Q: What does r²SCAN+rVV10 give for 1T-hafnium(IV) telluride [P3̄m1, #164] (+3.6% shear strain between [11-20] and [0001])?
A: The density of states within about 0.2 eV of the Fermi level is 0.168 states/eV per atom and the mean Fermi velocity is 3.697 10⁵ m/s.

Q: What does PET-OMat-S (machine-learned potential) give for NbW₄Cr₅ [P4/mmm, #123]?
A: The bulk modulus is 253 GPa.

Task: estimate the GGA-PBEsol result for ordered In₀.₂Al₀.₈P₀.₈Sb₀.₂ [Imm2, #44].
Answer: lowest optical phonon at the zone centre (negative if imaginary) 41.68 cm⁻¹

Task: estimate the MACE-MPA-0 (machine-learned potential) result for Ba3ScMn2O9 [P-3m1].
Answer: volume 13 Å³/atom

Q: What does r²SCAN give for SrLaZn₂Si₂ [P3̄m1, #164]?
A: The volume is 23 Å³/atom.

Q: What does PET-OMAD-S+D3(BJ) (machine-learned potential) give for Cd₂Al₂Se₃Te₂ [P3̄m1, #164] (remark: without LO-TO splitting)?
A: The top optical phonon is 458 cm-1.

Q: What does r²SCAN give for RhCu₇ [Fm3̄m, #225] (-2% biaxial strain in the (001) plane)?
A: The calculated band gap is 0.0 eV.

Q: What does rVV10 give for CS2 [Pnma] (at 2 GPa)?
A: The lowest optical phonon at the zone centre (negative if imaginary) is 35.72 cm⁻¹.

Q: What does rev-vdW-DF2 give for CoPd5Si3 [I-4m2]?
A: The density of states within about 0.2 eV of the Fermi level is 0.354 states/eV per atom.

Q: What does mBEEF give for Pt₂Cu₂Al [R3̄m, #166]?
A: The calculated band gap is 0.0 eV.

Q: What does r²SCAN+D3(BJ) give for 6R-TaSe2 [R3m] (+1% uniaxial strain along [11-20])?
A: The volume is 22 Å³/atom.
In experiments on unstrained TaSe2 (P63/mmc), the volume is 21.58 Å³/atom (diffraction).

Task: estimate the optB88-vdW result for Y₃Ir₂AgIn₃ [P6̄2m, #189] (at 8 GPa).
Answer: calculated band gap 0.0 eV

Task: estimate the rev-vdW-DF2 result for YScAu₂Ge₂ [P3m1, #156].
Answer: volume 20 Å³/atom

Task: estimate the MACE-MPA-0+D3(BJ) (machine-learned potential) result for Na2AlNiO4 [P2/m] (at 4 GPa) (remark: not the ground state).
Answer: volume 9 Å³/atom

Task: estimate the r²SCAN result for Fe₃GaCd₂ [P4/mmm, #123].
Answer: volume 15 Å³/atom

Task: estimate the GGA-PBEsol result for Cu2MnSnS4 [Fmm2].
Answer: elastic Debye temperature 282.0 K